Calculated properties

trigonal Ge7SiSn4 in P3m1, no. 156 by LDA -> lattice constant a 4.133 Å, c lattice constant 20.68 Å, crystal density 5.488 g/cm^3, avg. NN distance r_NN 2.518 Å, shortest bond length from Sn to its first coordination sphere 2.568 Å, distance from Sn to its farthest first-shell neighbor 2.706 Å
rhombohedral CCrNTi in R3m, no. 160, -1% (0001) biaxial strain by PBEsol -> atomic volume 8.8 Å3/atom
ZrHfN2 in P4/mmm by PBEsol -> atomic volume 11.6 Å3/atom
wurtzite ZnO in P63mc, +3% biaxial strain in the (0001) plane, other dimensions held by WC -> energy relative to the unstrained structure 20.54 meV/atom, mean biaxial stress (tension positive) 8.757 GPa
hexagonal elemental thallium in P6_3/mmc, no. 194, -1% (0001) biaxial strain by PBE (remark: doubtful: the k-mesh, or the interpolation on it, may be too coarse) -> frequency of the lowest Γ-point optical mode (negative values denote imaginary frequencies) 29.90 cm^-1
hexagonal WO3 in P6/mmm, at 5 GPa by PBE -> calculated lowest direct bandgap 1.419 eV [expt.: WO3 (P21/c) at ambient pressure: smallest direct gap = 3.5 eV (direct optical gap, photoelectrochemical)]
rhombohedral Pb4SeTe3 in R-3m, no. 166, -3% strain applied along the [11-20] axis by PBE -> energy relative to the unstrained structure 4.671 meV/atom, uniaxial stress (+ tensile, − compressive) -1.450 GPa
monoclinic GaInO3 in Cm, no. 8, -0.8% strain applied along the [001] axis by PBEsol -> hole effective mass (harmonic mean over directions) 1.866 m_0, energy relative to the unstrained structure 0.323 meV/atom, uniaxial stress (+ tensile, − compressive) -1.080 GPa
rhombohedral AlInO3 in R32, no. 155 by LDA -> Hill shear modulus 95.65 GPa, polycrystalline Young's modulus (Hill) 250.0 GPa, C11 379.4 GPa, C12 182.4 GPa, C13 132.7 GPa
hexagonal AlW in P-6m2, no. 187, in the TiAl lattice by AM05 -> DOS within ~0.2 eV of E_F 0.630 states/eV per atom, mean Fermi velocity ⟨v_F⟩ 6.159 10⁵ m/s
HfSe2SnTe2, sheet by PBE -> E_vac − E_F 5.49 eV
rhombohedral KNiO9P3 in R3, no. 146 by PBE -> largest atomic spin magnetic moment 1.654 μB
wurtzite CdS in P63mc, at 2 GPa by Stillinger-Weber (force field) -> atomic volume 24.1 Å3/atom [expt.: CdS (P63mc) at ambient pressure: volume = 25.12 Å³/atom (diffraction)]
trigonal CaO3Sr2 in P-3m1, no. 164, -1.2% (0001) biaxial strain by revPBE+D3 -> frequency of the lowest Γ-point optical mode (negative values denote imaginary frequencies) 102.2 cm^-1
hexagonal CCaFKO3 in P-6m2, no. 187, -3.6% (0001) biaxial strain by PET-OMat-S (machine-learned potential) -> atomic volume 14.1 Å3/atom [expt.: unstrained CCaFKO3 (P-6m2): volume = 14.32 Å³/atom (293 K, diffraction)]
Ba2LaTaO6 in C2/m, +2% biaxial strain in the (001) plane by PBEsol -> lattice constant a 10.69 Å, b lattice parameter 6.182 Å, c lattice constant 6.114 Å, crystal density 7.040 g/cm^3, avg. NN distance r_NN 2.175 Å, shortest bond length from O to its first coordination sphere 2.007 Å